Calculated properties

[PBE+D3(BJ)] CrO3 in Ama2, no. 40, +1.5% uniaxial deformation along [001]: cell length a = 5.747 Å, length of lattice vector b = 8.412 Å, c = 4.854 Å, ρ = 2.830 g/cm3, mean nearest-neighbor separation = 1.626 Å, min. O–1NN distance = 1.581 Å [experiment: CrO3 (oC16, Ama2): a = 5.74 Å (on the paper's own axes); unstrained CrO3 (Ama2): density = 2.8 g/cm³]
[SevenNet-l3i5 (machine-learned potential)] TiVC2 in P4/mmm, no. 123: energy per atom referenced to the R-3m atomic arrangement = 48.25 meV per atom
[PBEsol] KScZr2O6 in I-42m (remark: doubtful): CBM effective mass = 2.10 mₑ
[EAM (force field)] CoPtNi in Imm2, no. 44, -0.75% uniaxial deformation along [100]: elastic strain energy = 0.316 meV per atom, uniaxial tensile stress (negative in compression) = -1.173 GPa
[PBEsol] Sn2ScTaO6 in P4/mmm, no. 123: lowest zone-centre optic mode frequency (negative when imaginary) = -196.8 1/cm
[CHGNet 0.3.0 (machine-learned potential)] PtCu3 in Pm-3m: atomic volume = 13.0 Å3/atom
[PBEsol] ordered In0.5Al0.5P in F-43m, no. 216: enthalpy of formation = -0.36 eV/atom
[PBE] Y2O3 in P42/mcm, no. 132 (remark: doubtful: it includes the strain energy of another functional's geometry): enthalpy of formation = -3.27 eV/atom [experiment: Y2O3 (cubic, Ia-3): formation enthalpy = -1905 kJ/mol (298 K)]
[LDA] Ba2ZnBiSb in Ima2, no. 46, biaxially strained by +1.2% in the (100) plane: atomic volume = 34.8 Å3/atom
[PBEsol] LiCrTiO4 in Imma: cell length a = 5.781 Å, length of lattice vector b = 5.906 Å, c = 8.222 Å, ρ = 4.041 g/cm3, mean nearest-neighbor separation = 1.952 Å, min. Cr–1NN distance = 1.972 Å
[SevenNet-l3i5 (machine-learned potential)] In2O3 in C2/m, no. 12: atomic volume = 13.8 Å3/atom [experiment: In2O3 (R-3c): volume = 12.61 Å³/atom (diffraction)]
[revTPSS] SrPbZr2O6 in I-42m, no. 121 (remark: doubtful: it includes the strain energy of another functional's geometry): enthalpy of formation = -2.93 eV/atom
[LDA] In2PSb in P3m1, at 3 GPa: density of states within about 0.2 eV of the Fermi energy = 0.049 states/eV per atom
[r2SCAN+rVV10] HfTi3Si4 in P21/m, -1.5% biaxial strain in the (001) plane: density of states within about 0.4 eV of the Fermi energy = 0.342 states/eV per atom
[PET-OMat-S (machine-learned potential)] ordered GaAs0.75Sb0.25 in Cm, no. 8, biaxially strained by +0.5% in the (001) plane: elastic strain energy = 0.428 meV per atom, half-trace of the in-plane stress tensor (compression negative) = 0.530 GPa
[PBE+D3(BJ)] PbBrI in F-43m, at 4 GPa: calculated bandgap energy = 2.07 eV